Computed values

| Crystal | Space group | System | expt. | Theory | Remark | Result |
|---|---|---|---|---|---|---|
| tetragonal Ba<sub>4</sub>Mg<sub>5</sub>La | P4/mmm | neutral H<sub>i</sub> center, 40-atom supercell | - | r²SCAN+D4 | - | DOS within ~0.4 eV of E<sub>F</sub> 0.910 states/eV per atom |
| stannite Cu<sub>2</sub>CdSnSe<sub>4</sub> | - | P<sub>Se</sub> center, substitution level 1/16 | undoped Cu2CdSnSe4 (I-42m): band gap = 0.89 eV | HSE06 | - | calculated largest energy gap near the Fermi level 0.539 eV; calculated E<sub>LUMO</sub> − E<sub>HOMO</sub> 0.000 eV |
| Pt7Ag5 | Pmm2 | Zn substituting for Pt (site 1 of 5), 1 in 21 | - | r2SCAN | - | DOS within ~0.4 eV of E<sub>F</sub> 0.621 states/eV per atom |
| tetragonal ZnTiN<sub>2</sub> | I-42d | neutral V<sub>Ti</sub> center, 40-atom supercell | - | r2SCAN | - | total spin moment per cell 4 μ_B; largest local spin magnetic moment μ<sub>spin</sub> 0.641 μ_B |
| orthorhombic Zr<sub>5</sub>Ru<sub>6</sub>Al | Immm | - | - | MS0 | - | DOS within ~0.4 eV of E<sub>F</sub> 0.252 states/eV per atom |
| LaFe4Cu3O12 | Im-3 | neutral La-on-Cu antisite, 40-atom cell | - | r2SCAN | doubtful | DOS within ~0.4 eV of E<sub>F</sub> 0.228 states/eV per atom; electron spin polarization in an energy window around E<sub>F</sub> 23.87 %; total spin moment per cell 29.51 μ_B; largest local spin magnetic moment μ<sub>spin</sub> 3.487 μ_B |
| tetragonal Na<sub>2</sub>TlNbO<sub>4</sub> | I-42m | - | - | PBEsol | - | CBM effective mass 0.64 m0 |
| BiGaO3 | Pmc21 | - | - | LDA | - | reciprocal of the direction-averaged inverse hole effective mass 1.139 m0 |
| monoclinic ordered Hf<sub>0.5</sub>Ti<sub>0.5</sub>Ge<sub>0.25</sub>Si<sub>1.75</sub> | C2 | neutral V<sub>Si</sub> center (next to 1 Ge, 3 Hf, 4 Si and 2 Ti), 24-atom supercell | - | r2SCAN | - | average outward displacement of the defect's nearest neighbors -0.004 Å; max. displacement of host atoms 0.085 Å |
| tetragonal AuAg<sub>8</sub> | I4/mmm | - | - | r2SCAN | - | average volume per atom 17.3 Å^3/atom |
| Sr<sub>4</sub>Sb<sub>2</sub>N | - | (100)-cut slab, film thickness ~10 Å, plane indexed on the ordered lattice, As replacing the outermost Sb atoms | - | HSE06 | - | calculated band gap 0.00 eV |
| orthorhombic Cs<sub>3</sub>ReO<sub>4</sub> | Imm2 | - | - | HSE06 | - | ΔH<sub>f</sub> -1.61 eV atom⁻¹ |
| Y5Ir3 | P63/mcm | Au substituting for Ir, 1 in 12 | - | r2SCAN | - | substitution energy E<sub>sub</sub> 0.17 eV |
| Mg3Rh3Ge | R-3m | Zn substituting for Mg, 1 in 12 | - | PET-MAD-S 1.6 (machine-learned potential) | - | substitution energy E<sub>sub</sub> 0.07 eV |
| (10-11) rhombohedral Mg<sub>2</sub>Hf<sub>2</sub>Pt<sub>3</sub> surface | R-3m | 7.8-Å-thick slab | - | PBEsol | - | vacuum work function 3.33 eV |
| hexagonal ZrCu<sub>5</sub> | P6/mmm | Ta<sub>Zr</sub> center, substitution level 1/6 | - | OFR2 | doubtful: it includes the strain energy of another functional's geometry | substitution energy E<sub>sub</sub> 1.82 eV |
| α-ZrI<sub>2</sub> | P2<sub>1</sub>/m | - | - | LDA | doubtful: the gap is so narrow that the bands may be inverted | reciprocal of the direction-averaged inverse hole effective mass 0.692 m0 |
| GaAl5N4P2 | P3m1 | - | - | TM | - | calculated E<sub>LUMO</sub> − E<sub>HOMO</sub> 0.000 eV |
| CaPb2O2Cl2 | - | Sb substituting for Pb in a sheet, 1 in 10 | - | LDA | - | total spin moment per cell 1 μ_B; largest local spin magnetic moment μ<sub>spin</sub> 0.732 μ_B |
| MnFeGe | P-62m | - | - | EV93 | - | DOS within ~0.4 eV of E<sub>F</sub> 0.720 states/eV per atom; electron spin polarization in an energy window around E<sub>F</sub> -31.36 %; largest local spin magnetic moment μ<sub>spin</sub> 3.051 μ_B |
| hexagonal Au<sub>2</sub>InSn<sub>3</sub> | P-6m2 | Zn<sub>Sn</sub> center (site 4 of 4), substitution level 1/18 | - | HSE06 | doubtful | DOS within ~0.4 eV of E<sub>F</sub> 0.412 states/eV per atom |
| SrMgAg5 | I-4m2 | (100) surface, 10.8 Å film | - | r2SCAN | - | mean NN distance 2.823 Å; film thickness measured between the outermost atomic centers 9.864 Å; shortest interatomic contact 2.727 Å |
| orthorhombic SrCuInS<sub>3</sub> | Cmcm | As<sub>S</sub> center (6-fold site), substitution level 1/18 | - | r²SCAN+D4 | - | largest local spin magnetic moment μ<sub>spin</sub> 0.154 μ_B |
| B2 RuAl | - | Mo<sub>Ru</sub> center, substitution level 1/16 | - | optB88-vdW | - | DOS within ~0.4 eV of E<sub>F</sub> 0.645 states/eV per atom |